{"formula": "strontium tantalum ruthenium oxide Sr2TaRuO6", "sg": "Fm-3m, cubic", "case": "Bi_{Ta} center, 1 out of 4", "xc": "r²SCAN-L", "density of states within about 0.4 eV of the Fermi level [states/eV per atom]": 0.261, "spin polarisation near the Fermi level [%]": -71.70, "net spin moment of the cell [μB]": 5.973, "largest spin moment on one atom [μB]": 1.268}
{"formula": "AlBP2", "sg": "Pmn21, orthorhombic", "case": "(1 0 0) facet, d_slab = 8.6 Å", "xc": "r²SCAN", "ionization energy [eV]": 5.50}
{"formula": "hafnium niobium telluride HfNbTe4", "sg": "P-3m1, trigonal", "case": "Al_{Nb} center, 1 out of 4", "xc": "rev-vdW-DF2", "density of states within about 0.4 eV of the Fermi level [states/eV per atom]": 0.412}
{"formula": "Sr2TeSe5", "sg": "Cmm2, orthorhombic", "xc": "mTASK", "onset of strong absorption (10 per μm) [eV]": 2.779, "reflectance at 589 nm [%]": 25.84, "refractive index at 589 nm": 3.064, "extinction coefficient at 589 nm": 0.104, "refractive index at 193 nm": 1.801, "extinction coefficient at 193 nm": 1.088}
{"formula": "barium copper arsenide BaCuAs", "sg": "P63/mmc, hexagonal", "case": "Va_{Ba}⁰ center, 24-atom supercell", "xc": "r²SCAN", "remark": "doubtful", "density of states within about 0.4 eV of the Fermi level [states/eV per atom]": 0.333}
{"formula": "Ga2Te5", "sg": "C2/m", "case": "sheet, 1 layer", "xc": "HISS", "calculated band gap [eV]": 1.66, "experimental value": "Ga2Te5 (I4/m): smallest direct gap = 1.36 eV (film, optical absorption corrected for scattering)"}
{"formula": "magnesium nickel oxide Mg2NiO3", "sg": "P-3m1, trigonal", "xc": "r²SCAN+rVV10", "largest spin moment on one atom [μB]": 1.666}
{"formula": "intermetallic Pd6Au5Ag", "sg": "P2/m, monoclinic", "xc": "EAM (force field)", "shear modulus (Hill average) [GPa]": 38.40, "Young's modulus (Hill average) [GPa]": 107.3, "Poisson's ratio (Hill average)": 0.397, "longitudinal speed of sound in a polycrystal [km/s]": 3.846, "transverse speed of sound in a polycrystal [km/s]": 1.591, "elastic Debye temperature [K]": 213.6}
{"formula": "zirconium nickel germanide ZrNi6Ge6", "sg": "P-31m, trigonal", "case": "Va_{Ge}⁰ center (site 2 of 3), 39-atom supercell", "xc": "DFT-LDA", "density of states within about 0.4 eV of the Fermi level [states/eV per atom]": 0.690}
{"formula": "intermetallic Zr3NbPd2", "case": "(110) slab, around 10 Å thick, {110} surface in the parent cubic setting, substitutional Cu on the outermost Pd sites", "xc": "r²SCAN", "density of states within about 0.2 eV of the Fermi level [states/eV per atom]": 1.256}
{"formula": "rhombohedral LaAlO3", "sg": "R-3c, rhombohedral", "case": "K_{La} center, 1 out of 8", "xc": "GGA-PBEsol", "lattice constant a [Å]": 5.344, "lattice constant c [Å]": 13.07, "mean distance from the doped site to its 12 nearest neighbours [Å]": 2.752, "change in volume per atom [%]": -0.161}
{"formula": "Ca2LaFeO6", "sg": "R-3", "xc": "GGA-PBEsol", "remark": "not the ground state", "largest spin moment on one atom [μB]": 2.312}
{"formula": "TaMoSe4", "sg": "Cm", "xc": "r²SCAN+D3(BJ)", "energy of formation [eV/atom]": -0.85}
{"formula": "MgBeGe2P3Sb", "sg": "P1, triclinic", "xc": "SevenNet-l3i5 (machine-learned potential)", "bulk modulus [GPa]": 60}
{"formula": "intermetallic CaSc4Ga5", "sg": "P4/mmm, tetragonal", "case": "(1 1 0) facet, d_slab = 4.8 Å", "xc": "r²SCAN", "work function [eV]": 3.56}
{"formula": "calcium platinum gallium silicide CaPt2GaSi", "sg": "P4/nmm, tetragonal", "xc": "HSE", "calculated band gap [eV]": 0.00}